Computed values

With optPBE-vdW, we obtain for C3S2 (space group Cmce) (at 1 GPa) (remark: without LO-TO splitting) a highest phonon wavenumber at q = 0 (without LO–TO splitting) of 2138 cm⁻¹.
Calculations on GaInSSe (space group R3m) with MACE-MPA-0 (machine-learned potential) (remark: doubtful: it relaxed to a cell whose proportions differ from the given one's by over 8%; without LO-TO splitting) yield a highest phonon wavenumber at q = 0 (without LO–TO splitting) of 265 cm⁻¹.
Calculations on Al₅P₄Sb (space group I4̄) with r²SCAN (remark: without LO-TO splitting) yield a highest phonon wavenumber at q = 0 (without LO–TO splitting) of 430 cm⁻¹.
With GFN1-xTB (tight binding), we obtain for wurtzite InAs (space group P63mc) (remark: without LO-TO splitting) a highest phonon wavenumber at q = 0 (without LO–TO splitting) of 232 cm⁻¹. In experiments on InAs (P63mc), the highest zone-centre phonon is 217.2 cm⁻¹ (nanostructure, 78 K, Raman scattering).
Calculations on Au₂HgSnSeTe₃ (space group Cm) with GGA-PBEsol (remark: without LO-TO splitting) yield a highest phonon wavenumber at q = 0 (without LO–TO splitting) of 187 cm⁻¹.
Calculations on NbRh (space group P4/mmm) (+1.6% biaxial strain in the (100) plane) with GGA-PBEsol (remark: without LO-TO splitting) yield a highest phonon wavenumber at q = 0 (without LO–TO splitting) of 208 cm⁻¹.
Calculations on TaAgCu₄ (space group F4̄3m) with PET-OMAD-S (machine-learned potential) (remark: without LO-TO splitting) yield a highest phonon wavenumber at q = 0 (without LO–TO splitting) of 370 cm⁻¹.
With r²SCAN, we obtain for Cu2InAlS3Se (space group P1) (remark: without LO-TO splitting) a highest phonon wavenumber at q = 0 (without LO–TO splitting) of 422 cm⁻¹.
Calculations on Al₄P₂AsSb (space group Pmm2) (at 1 GPa) with r²SCAN (remark: without LO-TO splitting) yield a highest phonon wavenumber at q = 0 (without LO–TO splitting) of 411 cm⁻¹.
Calculations on Ba₄CaSe₅ (space group R3̄m) with GGA-PBEsol (remark: without LO-TO splitting) yield a highest phonon wavenumber at q = 0 (without LO–TO splitting) of 213 cm⁻¹.
Calculations on TiNb2Mo (space group F-43m) with PET-OMat-S (machine-learned potential) (remark: without LO-TO splitting) yield a highest phonon wavenumber at q = 0 (without LO–TO splitting) of 234 cm⁻¹.
With PET-OMAD-S+D3(BJ) (machine-learned potential), we obtain for wurtzite GaAs (+3% biaxial strain in the (11-20) plane) (remark: without LO-TO splitting) a highest phonon wavenumber at q = 0 (without LO–TO splitting) of 255 cm⁻¹. When GaAs (P63mc) is measured, the highest zone-centre phonon is 267 cm⁻¹ (nanostructure, Raman scattering at room temperature).
With GGA-PBEsol, we obtain for LiYS2 (space group I41/amd) (+0.8% biaxial strain in the (001) plane) (remark: without LO-TO splitting) a highest phonon wavenumber at q = 0 (without LO–TO splitting) of 278 cm⁻¹.
Calculations on Ga4Al2N4SbP (space group Cm) (+3% biaxial strain in the (100) plane, other dimensions held) with PET-OMat-S (machine-learned potential) (remark: without LO-TO splitting) yield a highest phonon wavenumber at q = 0 (without LO–TO splitting) of 573 cm⁻¹.
Calculations on B1 SrO with LDA (remark: without LO-TO splitting) yield a highest phonon wavenumber at q = 0 (without LO–TO splitting) of 218 cm⁻¹. As measured, it has a highest zone-centre phonon of 227 cm⁻¹ (infrared dielectric response).
With GGA-PBEsol, we obtain for WIrGe (space group F4̄3m) (remark: without LO-TO splitting) a highest phonon wavenumber at q = 0 (without LO–TO splitting) of 217 cm⁻¹.